DFT results

Calculations on CoCuNiSn (space group #216) with DFT-PBEsol yield a C44 of 97.52 GPa.
Calculations on ordered Sn<sub>0.125</sub>Ge<sub>0.625</sub>Si<sub>0.25</sub> (space group #156) (P3m1-type order, 30% pairs of dissimilar atoms) with PET-MAD-S 1.6 (machine-learned potential) yield an E<sub>rel</sub> (reference: P3m1 ordering, 20% unlike pairs) of -0.110 meV/atom.
With DFT-PBEsol, we obtain for TiVFe2 (space group P4/mmm) (+2.4% uniaxial strain along [001]) a strain averaged over the two transverse directions of -0.776 %.
With DFT-PBEsol, we obtain for Fe3Co (space group Pmm2) a theoretical E<sub>g</sub> of 0.0 eV.
When BiTeCl (P63mc) is measured, the band gap is 0.77 eV (an absorption edge that doping may raise slightly, at 5 K, by infrared transmission, on thin flakes). Calculations on BiTeCl (space group #186) (-0.75% uniaxial deformation along [0001]) with GW (G0W0@PBE) yield a theoretical E<sub>g</sub> of 1.8 eV.
In experiments on CaB6 (Pm-3m), the highest zone-centre phonon is 1279 cm⁻¹ (powder, Raman at ambient pressure). Calculations on CaB<sub>6</sub> (space group #221) with MACE-MPA-0 (machine-learned potential) (remark: without LO-TO splitting) yield a top zone-centre optical mode of 1257 1/cm.
With PBE+rVV10L, we obtain for LiAg<sub>3</sub>Cl<sub>4</sub> (space group #12) a theoretical lowest direct band-gap energy E<sub>dir</sub> of 1.421 eV.
With SCAN, we obtain for FePdAgIn (space group #216) (external pressure of 4 GPa) a total density of states (TDOS) at E<sub>F</sub> of 0.465 states/eV per atom, an average Fermi velocity of 5.679 10⁵ m/s, a spin polarization near the Fermi level of -38.15 % and a maximum spin magnetic moment on a single atom of 3.184 Bohr magnetons.